- Pb3Mg4Ba4Ge [I4mm, no. 107]: PET-OMAD-S (machine-learned potential) transverse speed of sound in a polycrystal 1.743 km/s, elastic Debye temperature 181.5 K
- (1 0 1)-oriented Cu5ZrSc4 surface [P4/mmm, no. 123], slab thickness = 12.6 Å: HISS work function 3.55 eV
- Cu4TeSe5 [Pmmn], neutral Te vacancy, 40-atom cell: r2SCAN meta-GGA mean outward shift of the defect site's first shell of neighbours 0.135 Å, largest shift of a host atom 0.654 Å
- alpha-PbO2-type SnO2 [Pbcn, no. 60]: AM05 calculated widest gap near the Fermi level 1.373 eV, calculated gap between filled and empty levels 1.373 eV [experimental value: SnO2 (Pbcn): band gap 3.74 eV (film, optical transmission)]
- BaFe2Si2 [I4/mmm], (101) surface, 11.4 Å film: PBEsol+DMFT calculated band gap 0.00 eV
- AlMoNbTi [P4mm, no. 99]: r2SCAN+D3(BJ)-ATM+SOC density of states within about 0.2 eV of the Fermi level 0.464 states/eV per atom, mean Fermi velocity 2.974 10⁵ m/s
- In3Pt2 [P-3m1, no. 164], As_{Pt}, 1-in-12 replacement: r2SCAN+SOC (remark: doubtful) substitution energy 2.09 eV
- Al5N4P [Imm2, no. 44]: r2SCAN meta-GGA density 3.088 g/cm³, mean distance to the nearest neighbour 1.937 Å, lattice constant a 3.226 Å, lattice constant b 16.45 Å, lattice constant c 4.498 Å, mean distance from Al to its 3 nearest neighbours 1.942 Å
- PtCu2Al [I-4m2], (100) surface, 7.5 Å film: HISS calculated band gap 0.00 eV
- (1 1 1)-oriented InTi3 surface [Pm-3m, no. 221], slab thickness = 9.5 Å: DFT (PBEsol) surface energy 1.83 J/m2
- AgCs3O [P63/mmc, no. 194]: vdW-DF-cx volume 36.8 Å³/atom
- Ca2S [R-3m, no. 166], neutral V_{Ca} (3-fold site), cell size N_atoms = 24: DFT (PBEsol) density of states within about 0.4 eV of the Fermi level 0.472 states/eV per atom